{"compound": "perovskite potassium magnesium fluoride", "method": "LDA", "volume [Å³/atom]": 12.2, "expt.": "volume 12.67 Å³/atom (diffraction)"}
{"compound": "Cs2PbBr4", "space_group": "C2/m", "method": "PET-OMat-S (machine-learned potential)", "energy of formation [eV/atom]": -1.58}
{"compound": "LaTeO3F", "space_group": "P-1", "method": "r2SCAN", "energy of formation [eV/atom]": -2.63}
{"compound": "Mo3TaSe7Te", "space_group": "P3m1", "system": "under 3 GPa", "method": "r²SCAN+D3(BJ)", "change in volume [%]": -5.396}
{"compound": "InZn2Mg4", "space_group": "R-3m", "method": "PBEsol", "volume [Å³/atom]": 20.5}
{"compound": "GeSi7", "space_group": "P-43m", "method": "WC", "computed smallest direct gap [eV]": 0.301}
{"compound": "t-selenium", "method": "rVV10", "remark": "doubtful: it relaxed to a cell whose proportions differ from the given one's by over 8%", "volume [Å³/atom]": 26.8, "expt.": "volume 27.10 Å³/atom (diffraction)"}
{"compound": "CaWS4", "space_group": "I41/a", "method": "r2SCAN", "energy of formation [eV/atom]": -1.09}